First-principles data

r²SCAN+rVV10 run on Ag1 Al1 Te4 Zn2 (space group I-42m, No. 121) finished: calculated energy gap = 1.62 eV
r²SCAN run on Co4 Fe1 Ge4 Mn4 Ti3 (space group R3m, No. 160) finished: modulus of elasticity in shear = 109 GPa, Young's modulus = 266 GPa
r²SCAN run on Co4Cr2O9 (space group Pbcn), (001) surface finished: surface energy σ = 1.92 J/m²
r²SCAN run on TaOsP (space group F-43m) finished: density = 14.15 g/cm3, atomization energy per atom = 6.50 eV atom⁻¹, N(E_F) = 0.664 per eV per atom
a learned potential, on a structure that the potential relaxed and DFT didn't run on Bi1 Ga1 H2 Zr6 (space group Fm-3m, No. 225) finished: equilibrium volume V_0 from ML force field relaxation only (no DFT relaxation) = 17.31 Å3/atom, energy of formation ΔE_f from a machine-learned interatomic potential at the geometry optimized with that potential rather than DFT = -0.388 eV atom⁻¹, MLIP energy above competing phases (MLIP-relaxed structure, no DFT relaxation) = 106 meV per atom
HSE06 run on Rb1 Rh1 Te2 (space group R-3m, No. 166) finished: calculated smallest direct band-gap energy E_g,dir = 1.27 eV, calculated electronic band gap E_g with SOC included = 0.71 eV
HSE06 run on wurtzite MgS finished: calculated energy gap = 4.57 eV
G₀W₀@r²SCAN run on K4Mg2ZrTiSi4 (space group P-42m) finished: onset energy of fast electron-initiated impact ionization (G0W0) = 2.3 eV, onset of fast hole impact ionization (II) in one-shot GW = 1.8 eV, one-shot GW lifetime of electrons 15 eV above the bottom of the conduction band = 0.32 fs, calculated G₀W₀ bandgap E_g entering the impact ionisation rates = 0.90 eV
HSE06+D3 run on Ge1 Se2 (space group I41/a, No. 88) finished: calculated smallest direct band-gap energy E_g,dir = 2.65 eV, calculated electronic band gap E_g with SOC included = 2.40 eV, density = 4.69 g/cm3, E_compound − E_competing phases = 31 meV per atom [measured: Ge1 Se2 (P21/c): band gap = 2.74 eV (at an unstated temperature); Ge1 Se2 (amorphous): density = 4.22 g/cm³; Ge1 Se2 (amorphous, glass): optical gap = 2.24 eV (approximate)]
r²SCAN run on Hf1 N2 Zr1 (space group R-3m, No. 166) finished: square root of the Fermi-surface average of v_F² = 5.16 10⁵ m/s, ω_p (E ∥ a) = 3.31 eV, plasma frequency along the b axis = 3.31 eV, intraband plasma frequency for c-axis polarisation = 2.55 eV
HSEsol, of the electrons alone, at long wavelengths run on Ba1 Hf1 Te4 Tl2 (space group I-42m, No. 121) finished: birefringence δ = 0.236, refractive index n = 2.906
r²SCAN with the gap of G₀W₀@r²SCAN, with independent particles run on Sc2 Se1 Te3 Tl2 (space group R-3m, No. 166), gap: G0W0, wavelength: 365, period: 100, width: 30, height: 150 finished: optical constant n of the film at a wavelength of 365 nm = 3.90, extinction coefficient k of the film at 365 nm = 1.23
phonons alone in r²SCAN, at 300 K run on Ti3B2C2 (space group R-3m) finished: mean free path of conduction electrons at room temperature with the r2SCAN meta-GGA = 26.8 nm
r²SCAN run on BeSiAs2 (space group P-4m2), (211) surface finished: surface energy σ = 1.11 J/m²
r²SCAN run on Ge3 Zr5 (space group P63/mcm, No. 193), (10-10) facet finished: surface energy σ = 2.03 J/m²
r²SCAN+rVV10 run on WONI (space group Pnma) finished: modulus of elasticity in shear = 25 GPa, Young's modulus = 64 GPa
r²SCAN run on C1 N4 Nb2 Ti3 (space group R-3m, No. 166) finished: modulus of elasticity in shear = 190 GPa, Young's modulus = 471 GPa
r²SCAN run on Ge1 Mo1 Si1 (space group P3212, No. 153) finished: calculated energy gap = 0.12 eV
r²SCAN+rVV10 run on Mo1 Se4 W1 (space group P-6m2, No. 187) finished: volume per atom = 20.7 Å3/atom
HSE06 with independent particles, at long wavelengths run on CaIrO3-type Fe2O3, wavelength: 193 finished: static refractive index (HSE06, independent-particle approximation) = 2.42, Δn(ω→0) (IPA on HSE06 bands) = 0.217 [measured: Fe2O3 (haematite, R-3c): size of the birefringence = 0.28 (at 589 nm); Fe2O3 (hematite, R-3c): refractive index = 3.22 (at 589 nm)]
LDA run on Co7 Rh1 Sc8 (space group Pm-3m, No. 221) finished: ΔH_f = -0.49 eV atom⁻¹
r²SCAN run on Ni3 Yb1 (space group R-3m, No. 166) finished: density = 10.46 g/cm3, E_compound − E_competing phases = -4 meV per atom, atomization energy per atom = 4.27 eV atom⁻¹, N(E_F) = 1.69 per eV per atom
r²SCAN+rVV10 run on In2 N2 Na1 (space group R-3m, No. 166) finished: modulus of elasticity in shear = 37 GPa, Young's modulus = 95 GPa
HSE06+D3 run on BaCd2Sb2 (space group Pnma) finished: calculated smallest direct band-gap energy E_g,dir = 0.78 eV, density = 6.73 g/cm3, E_compound − E_competing phases = 22 meV per atom